DFT results

Au4SnSiS6 (space group Cm)
functional: PBEsol
hole effective mass (harmonic mean over directions): 0.644 m_0
isotropic shear modulus μ (Hill approximation): 6.59 GPa
Young's modulus (Voigt–Reuss–Hill average): 16.81 GPa
ν_VRH: 0.275
polycrystalline longitudinal elastic wave velocity v_l: 1.826 km s⁻¹

VNbMo6 (space group P4/mmm)
functional: r²SCAN
room-temperature resistivity: 5.8 μΩ-cm

In4NAs2Bi (space group R3m)
functional: LDA
D(E) averaged from about 0.2 eV below to about 0.2 eV above E_F: 0.166 states/eV per atom

B1 ZnO
functional: r2SCAN+D4
volume: 9.6 Å³/atom
lab value: ZnO (P63mc): volume = 11.90 Å³/atom (293 K, diffraction)

CrB-type VB
functional: rSCAN
D(E) averaged from about 0.2 eV below to about 0.2 eV above E_F: 0.292 states/eV per atom
average band velocity magnitude at E_F: 4.119 10⁵ m/s

Li3AgBr4 (space group I-42m)
functional: PBEsol
lowest q = 0 optical phonon frequency ν_opt (minus sign if imaginary): 39.70 cm⁻¹
average electronic part of the relative permittivity: 3.224
directionally averaged long-wavelength refractive index: 1.796
Δn (n_e − n_o): -0.005

SrNbO2 (space group R-3m)
functional: vdW-DF-C09
D(E) averaged from about 0.4 eV below to about 0.4 eV above E_F: 0.452 states/eV per atom

Ga4Al3N5AsP (space group Cm)
functional: HSE06
theoretical VBM–CBM gap: 0.00 eV

KLi2SbS4 (space group I-42m), strained +1.5% in shear between [110] and [001]
functional: r²SCAN
total energy per atom referenced to zero strain: 0.274 meV atom⁻¹
shearing stress: 0.240 GPa

Al2InP3 (space group P6322), (10-10)-plane biaxial strain: -2.4%
functional: PET-OMAD-S (machine-learned potential)
volume: 17.2 Å³/atom

Ga3AlPAs3 (space group Pmm2)
functional: WC
theoretical VBM–CBM gap: 0.98 eV

CdZn4O2Te3 (space group R3m)
functional: r²SCAN
volumetric mass density: 5.857 g cm⁻³
average distance from each atom to its closest neighbor: 2.264 Å
cell parameter a: 4.005 Å
lattice parameter c: 48.28 Å
mean bond length between the O site and its 4 nearest neighbours: 2.245 Å

AlZrTa (space group Cmme)
functional: WC
remark: doubtful: it includes the strain energy of another functional's geometry
formation enthalpy: -0.04 eV atom⁻¹

SrCu5 (space group F-43m), using the SrAu5 cell parameters
functional: r²SCAN
lowest q = 0 optical phonon frequency ν_opt (minus sign if imaginary): -66.29 cm⁻¹

GePbSi2C3Sn (space group Cm)
functional: HSE06
formation enthalpy: 0.67 eV atom⁻¹

AuAl2S3I (space group Cm)
functional: LDA
theoretical VBM–CBM gap: 1.11 eV

MgCdS2 (space group P3m1), under uniaxial strain of -1% in the [1-100] direction
functional: r²SCAN
remark: without LO-TO splitting
highest phonon wavenumber at q = 0 (without LO–TO splitting): 334 cm⁻¹

Sn4Se3S3 (space group P2/m)
functional: LDA
D(E) averaged from about 0.4 eV below to about 0.4 eV above E_F: 0.421 states/eV per atom
energy relative to the composition-weighted average of Sn2Se3 and Sn2S3 in their R-3m forms: 7.202 meV atom⁻¹

Ti3Co2Cu (space group P4/mmm)
functional: EAM (force field)
volume: 14.4 Å³/atom

Ti3AgN (space group P63/mmc)
functional: r²SCAN
formation enthalpy: -0.76 eV atom⁻¹

Li2CaMgBr6 (space group R3)
functional: EV93
remark: doubtful
electron effective mass: 1.27 m_0

cubic Mn3Ga (space group Fm-3m)
functional: HSE06
remark: doubtful
lowest q = 0 optical phonon frequency ν_opt (minus sign if imaginary): 141.7 cm⁻¹

RbKNaAs (space group F-43m)
functional: RPA@r2SCAN
remark: doubtful: it includes the strain energy of another functional's geometry
formation enthalpy: -0.45 eV atom⁻¹

MgScPdNi (space group F-43m)
functional: vdW-DF-cx
D(E) averaged from about 0.2 eV below to about 0.2 eV above E_F: 0.634 states/eV per atom
average band velocity magnitude at E_F: 5.465 10⁵ m/s